Simulation summary

formula & space group & system & method & calculated band gap [eV] & observed \\
\hline
ordered Ge0.125Si0.875C & P3m1, #156 & - & GFN1-xTB (tight binding) & 2.53 & - \\
Ni2Pt & Immm, #71 & uniaxially strained by -2% along [100] & optB86b-vdW & 0.00 & - \\
1T-hafnium disulfide & - & +2% equibiaxial strain in (0001), other strain components zero & HSE06@PBE & 1.91 & unstrained HfS2 (1T layered, P-3m1): band gap = 2.0 eV \\
Sn2GeSiO8 & Cmm2 & - & HSE & 3.29 & - \\
Ga4Al4P7As & P3m1 & +0.5% uniaxial strain along [0001] & GGA-PBEsol & 1.03 & - \\
Al4MoTi & P2/c, #13 & - & r²SCAN & 0.00 & - \\
Zr2P3I3 & Pm, #6 & - & HSE & 0.00 & - \\
ZrGeTiSiS8 & I-4m2, #119 & pressurized to 10 GPa & revTPSS & 0.00 & - \\
Nb2Hf3Ti2C7 & Imm2, #44 & pressurized to 10 GPa & GGA-PBEsol & 0.00 & - \\
NaI & Fm-3m & +1% biaxial strain in the (111) plane & PBE0 & 5.36 & unstrained NaI (rock salt, Fm-3m): band gap = 5.9 eV (mostly low-temperature values) \\
Mn3FeTe4 & C2/m, #12 & - & r²SCAN & 0.22 & - \\
LiNbO3 & Pm-3m & - & AM05 & 1.67 & LiNbO3 (R3c): band gap = 4.0 eV (approximate) \\